* NbOBrF (No. 44): r2SCAN+rVV10 mean atomic volume 18.3 Å^3/atom
* Ti₂(CN₂)N₂ (No. 164): r2SCAN+rVV10 mean atomic volume 10.4 Å^3/atom
* KIO₃ (No. 33): r2SCAN mean atomic volume 17.8 Å^3/atom [experimental value: KIO3 (P1): volume = 17.78 Å³/atom (diffraction)]
* Ag3AuI4 (P-42m): r2SCAN+D4 mean atomic volume 31.2 Å^3/atom
* Rb₂K₅ZnSn (No. 187): r2SCAN mean atomic volume 63.8 Å^3/atom
* Ca₃Be₂Al₇ (No. 166): PBEsol mean atomic volume 18.4 Å^3/atom
* half-Heusler TiCoSb (No. 216): r2SCAN mean atomic volume 16.7 Å^3/atom
* CrNb₄Te₄ (No. 87): r2SCAN mean atomic volume 23.2 Å^3/atom
* Rb₃LuGe₃O₉ (No. 63): r2SCAN mean atomic volume 18.4 Å^3/atom
* InPbPSe (No. 156): rev-vdW-DF2 mean atomic volume 29.6 Å^3/atom
* MgAl₂S₄ (No. 82): r2SCAN+rVV10 mean atomic volume 21.8 Å^3/atom [experimental value: MgAl2S4 (Pnma): volume = 19.10 Å³/atom (diffraction)]
* SrIn₅Sn₂ (No. 139): PBEsol mean atomic volume 26.7 Å^3/atom
* Cs₂NaSbCl₆ (No. 160): r2SCAN+rVV10 mean atomic volume 44.1 Å^3/atom
* Sn₅Sb₄Te₃ (No. 156): rev-vdW-DF2 mean atomic volume 30.6 Å^3/atom
* LiMg₂Ni₂Sb₂ (No. 160): r2SCAN mean atomic volume 16.6 Å^3/atom
* KSnTaS5 (P1): r2SCAN+rVV10 mean atomic volume 25.9 Å^3/atom
* Ca₂SiC₂ (No. 72): r2SCAN mean atomic volume 14.8 Å^3/atom
* Sr4AlSi7 (R3): r2SCAN mean atomic volume 23.9 Å^3/atom
* Th2PON (I-4m2): HSE06 mean atomic volume 18.8 Å^3/atom
* WSiSe₄ (No. 29): r2SCAN+rVV10 mean atomic volume 26.7 Å^3/atom
* CsSbO₂ (No. 15): r2SCAN+rVV10 mean atomic volume 23.1 Å^3/atom
* RbSb₂(PO₄)(SO₄)₂ (No. 2): r2SCAN mean atomic volume 14.7 Å^3/atom
* Sc3AsSe2Br2 (Immm): HSE06+D3 mean atomic volume 23.9 Å^3/atom
* Li₁₅Cu₈Si₈ (No. 216): r2SCAN mean atomic volume 12.4 Å^3/atom
* Li₂IrH₂ (No. 139): r2SCAN mean atomic volume 9.0 Å^3/atom
* ScPd2Ga (Fm-3m): r2SCAN+rVV10 mean atomic volume 15.7 Å^3/atom [experimental value: volume = 15.97 Å³/atom (diffraction)]
* BCN (No. 38): r2SCAN mean atomic volume 9.3 Å^3/atom
* Na₃HO (No. 221): r2SCAN mean atomic volume 17.3 Å^3/atom
* LiSrAlP2 (P3m1): r2SCAN+rVV10 mean atomic volume 20.7 Å^3/atom
* Li₂GeS₂ (No. 11): r2SCAN mean atomic volume 20.0 Å^3/atom
* NaLi₂AsS₄ (No. 121): r2SCAN mean atomic volume 21.0 Å^3/atom
* LiYCu₂Ga₂ (No. 65): r2SCAN mean atomic volume 15.8 Å^3/atom